orthorhombic TiCuAl2 intermetallic in Imm2, +4.5% axial strain in the [010] direction | GGA-PBEsol | mean density of states in a window of roughly ±0.2 eV centred on E_F: 0.832 states/eV per atom | mean carrier speed at the Fermi energy: 3.577 10⁵ m/s | elastic strain energy: 16.80 meV/atom | stress along the uniaxial loading direction (positive for tension): 7.894 GPa
rhombohedral N1 O1 Zr2 in R-3m, pressure: 7.5 GPa | LAK | mean density of states in a window of roughly ±0.2 eV centred on E_F: 0.362 states/eV per atom | mean carrier speed at the Fermi energy: 7.706 10⁵ m/s
L12 HfRh3, pressure: 12 GPa | SCAN | mean density of states in a window of roughly ±0.2 eV centred on E_F: 0.714 states/eV per atom | mean carrier speed at the Fermi energy: 5.021 10⁵ m/s
cubic lanthanum orthoferrite in Pm-3m, pressure: 3 GPa | rSCAN | mean density of states in a window of roughly ±0.2 eV centred on E_F: 0.333 states/eV per atom | spin polarization ratio near the Fermi energy: -43.95 % | highest spin moment of any atom: 3.216 Bohr magnetons [experiment: LaFeO3 (Pnma) at ambient pressure: ordered moment = 4.4 μB (for Fe, 110 K, neutron powder diffraction)]